Computed values

Au4In3Sb3 (P3m1), +1% biaxial strain in the (0001) plane
functional: r²SCAN
cell volume per atom: 24.4 Å^3/atom

TaIr3O8 (R-3)
functional: SevenNet-0 (machine-learned potential)
cell volume per atom: 10.4 Å^3/atom

Cd4SnSe5 (I4/mmm), +1.5% uniaxial strain along [110]
functional: PBEsol
cell volume per atom: 23.3 Å^3/atom

V3Ti2Se7Te3 (P3m1)
functional: rev-vdW-DF2
cell volume per atom: 22.1 Å^3/atom

MgPb3TeS2Se (P1)
functional: r²SCAN
cell volume per atom: 27.8 Å^3/atom

CoLi7 (Fm-3m)
functional: HSE06
remark: not the ground state; doubtful
cell volume per atom: 18.0 Å^3/atom

lithium orthovanadate (I-43m)
functional: r²SCAN
cell volume per atom: 8.3 Å^3/atom
experiment: Li3VO4 (Pmn21): volume = 10.65 Å³/atom (diffraction)

InNbO4 (P2/c)
functional: PET-MAD-S 1.6 (machine-learned potential)
cell volume per atom: 12.1 Å^3/atom
experiment: volume = 11.96 Å³/atom (diffraction)

PtIn2GeO6 (R3), ε_[0001] = +2.4%, uniaxial
functional: MACE-MPA-0 (machine-learned potential)
cell volume per atom: 12.4 Å^3/atom

CdZn3Se4 (I-42m)
functional: optB88-vdW
cell volume per atom: 25.3 Å^3/atom

Nb5In2Sn (I4/mmm)
functional: r²SCAN
cell volume per atom: 19.1 Å^3/atom

K2NiPbO4 (P2/m), non-spin-polarized
functional: r²SCAN
cell volume per atom: 14.1 Å^3/atom

SnGe2SiO8 (Cmmm)
functional: PBEsol
cell volume per atom: 9.7 Å^3/atom

C13H12Cl2N2OZn (P-1)
functional: r2SCAN+D3(BJ)
remark: doubtful: the cell isn't fully relaxed
cell volume per atom: 11.1 Å^3/atom
experiment: volume = 11.85 Å³/atom (293 K, diffraction)

KS3 (C2)
functional: r²SCAN
cell volume per atom: 30.7 Å^3/atom

LiNbIrAl (F-43m)
functional: HSE12
cell volume per atom: 14.2 Å^3/atom